Task: estimate the r²SCAN result for CsKCl2F2 in P4/mmm (no spin).
Answer: E_f -1.98 eV atom⁻¹

Task: estimate the r²SCAN result for cubic In2RuLi in Fm-3m.
Answer: E_f -0.21 eV atom⁻¹

Task: estimate the r²SCAN result for tetragonal Cd2HgLi3Sb3 in I-4m2.
Answer: E_f -0.43 eV atom⁻¹

Q: What does r²SCAN give for tetragonal GaZn2CuS4 in I-4?
A: The E_f is -0.84 eV atom⁻¹.

Q: What does r²SCAN give for tsumoite (bismuth monotelluride)?
A: The E_f is -0.22 eV atom⁻¹.
Experimentally, it has a formation enthalpy of -34 kJ/mol (298 K, EMF of concentration cells).

Task: estimate the r²SCAN result for orthorhombic Rh4Ba3 in Immm.
Answer: E_f -0.15 eV atom⁻¹

Task: estimate the r²SCAN result for orthorhombic Nb2Zr3Ge3B in Cmc21.
Answer: E_f -0.59 eV atom⁻¹

Task: estimate the r²SCAN result for ZrCuSiAs-type MnLaAsO.
Answer: E_f -2.20 eV atom⁻¹

Task: estimate the r²SCAN result for orthorhombic RhScGe2 in Pbam.
Answer: E_f -0.79 eV atom⁻¹

Task: estimate the GGA-PBEsol result for tetragonal YLiO2.
Answer: E_f -2.98 eV atom⁻¹

Task: estimate the GGA-PBEsol result for CaRu3B2 in P6/mmm.
Answer: E_f -0.25 eV atom⁻¹

Q: What does r²SCAN give for hexagonal LuHSe in P63/mmc?
A: The E_f is -1.51 eV atom⁻¹.

Task: estimate the r2SCAN+rVV10 result for monoclinic indium(II) telluride (InTe) in C2/m.
Answer: E_f -0.43 eV atom⁻¹
In experiments on InTe (I4/mcm), the formation enthalpy is -17.2 kcal/mol, or -0.373 eV/atom (298 K).

Task: estimate the r2SCAN+rVV10 result for monoclinic Rb2SiTe4 in C2/m.
Answer: E_f -0.70 eV atom⁻¹

Q: What does r²SCAN give for Th3In5 in Cmcm?
A: The E_f is -0.49 eV atom⁻¹.

Q: What does r2SCAN+rVV10 give for tetragonal CrAcLaS4 in I4mm?
A: The E_f is -2.03 eV atom⁻¹.